DFT-PBEsol predicts that WVNbSe8 [Cm] has a calculated E_gap of 0.0 eV.
DFT-PBE predicts that HgGeAsBi [R3m] has a V/N of 32 Å^3/atom.
DFT-PBEsol gives silicon carbide [I-4m2] (biaxial ε∥ = -2%, (001) plane) a V/N of 10 Å^3/atom. In experiments on unstrained SiC (R3m), the volume is 10.33 Å³/atom (diffraction).
SevenNet-l3i5 (machine-learned potential) gives Ag2NiPd [Pmmm] (biaxial ε∥ = +1.6%, (010) plane) a V/N of 16 Å^3/atom.
LAK predicts that Au4In7Sb [Amm2] (at 3 GPa) has a V/N of 25 Å^3/atom.
DFT-HSE06 predicts that titania [P42/nmc] (pressure: 2 GPa) has a calculated E_gap of 3.9 eV. Experimentally, TiO2 (phase not stated) at ambient pressure has a band gap of 3.2 eV.
PET-OMat-S (machine-learned potential) gives ordered Zr0.25Ti0.75Si [Pm] (biaxial ε∥ = -1%, (001) plane) a strain energy per atom of 2.589 meV per atom and a mean in-plane stress (negative in compression) of -2.663 GPa.
DFT-PBEsol predicts that NaLaFeTaO6 [F-43m] has a crystallographic density Dx of 6.819 g/cc.